1. cubic Ag3Pt (Pm-3m, no. 221): EAM (force field) mean atomic volume 16 Å³/atom
2. monoclinic Cu2Te2S (C2/m, no. 12), +3% biaxial strain in the (001) plane: DFT (r2SCAN) mean atomic volume 23 Å³/atom
3. rhombohedral CuCa2O2I (R-3m, no. 166): DFT-PBEsol mean atomic volume 20 Å³/atom
4. tetragonal TiGe (P4/mmm, no. 123): rev-vdW-DF2 mean atomic volume 16 Å³/atom
5. MgLuNO (Pmma): DFT-PBEsol mean atomic volume 13 Å³/atom
6. laitakarite (Bi4Se3) (R-3m, no. 166), +3% biaxial strain in the (0001) plane: rVV10 mean atomic volume 33 Å³/atom [lab value: unstrained Bi4Se3 (R-3m): volume = 30.08 Å³/atom (diffraction)]
7. CdZrN2 (R-3m): DFT (r2SCAN) mean atomic volume 13 Å³/atom
8. orthorhombic Ag2RbKO4 (Amm2, no. 38), at 5 GPa: DFT (r2SCAN) mean atomic volume 16 Å³/atom
9. monoclinic Pb6SSe5 (C2/m, no. 12), +0.5% biaxial strain in the (100) plane: DFT-PBEsol mean atomic volume 28 Å³/atom
10. Zr4GeSi (I422), -3% biaxial strain in the (100) plane: r²SCAN+rVV10 mean atomic volume 19 Å³/atom
11. cubic AlPtV6 (Pm-3, no. 200): hybrid DFT (HSE06) mean atomic volume 13 Å³/atom
12. monoclinic ordered Zr0.5Ti0.5O2 (C2, no. 5), -1.5% biaxial strain in the (001) plane: PET-MAD-S 1.6 (machine-learned potential) mean atomic volume 13 Å³/atom
13. L12 Cu3Pd, at 3 GPa: rSCAN mean atomic volume 12 Å³/atom [lab value: Cu3Pd (Pm-3m) at ambient pressure: volume = 12.56 Å³/atom (diffraction)]
14. rhombohedral LuCuS2 (R-3m, no. 166): DFT-PBEsol mean atomic volume 18 Å³/atom [lab value: LuCuS2 (Pnma): volume = 20.06 Å³/atom (diffraction)]
15. Y5SbP4 (Immm): r²SCAN+SOC mean atomic volume 24 Å³/atom
16. InAlGa2PSb3 (Cm): DFT (r2SCAN) mean atomic volume 28 Å³/atom
17. tetragonal ZnHg2CdTe4 (P-4m2, no. 115), +2% biaxial strain in the (110) plane: GAM mean atomic volume 38 Å³/atom
18. rhombohedral Lu2AsBi (R-3m, no. 166): revTPSS mean atomic volume 23 Å³/atom
19. tetragonal Al3Rh2Mn (P4/mmm, no. 123), +3% biaxial strain in the (110) plane: DFT-PBEsol mean atomic volume 13 Å³/atom
20. tetragonal palladous oxide (P42/mmc, no. 131), +3% uniaxial strain along [001]: DFT (r2SCAN) mean atomic volume 13 Å³/atom [lab value: unstrained PdO (P42/mmc): volume = 12.23 Å³/atom (diffraction)]
21. rhombohedral AlGa4BN6 (R3, no. 146), at 8 GPa: hybrid DFT (HSE06) mean atomic volume 10 Å³/atom
22. trigonal ZnCuAu (P3m1, no. 156): r²SCAN-L mean atomic volume 15 Å³/atom
23. A15 vanadium-gallium, -1.5% biaxial strain in the (001) plane: PET-MAD-S 1.6 (machine-learned potential) mean atomic volume 13 Å³/atom
24. trigonal NaGeSb (P3m1, no. 156): PET-MAD-S 1.6+D3(BJ) (machine-learned potential) mean atomic volume 27 Å³/atom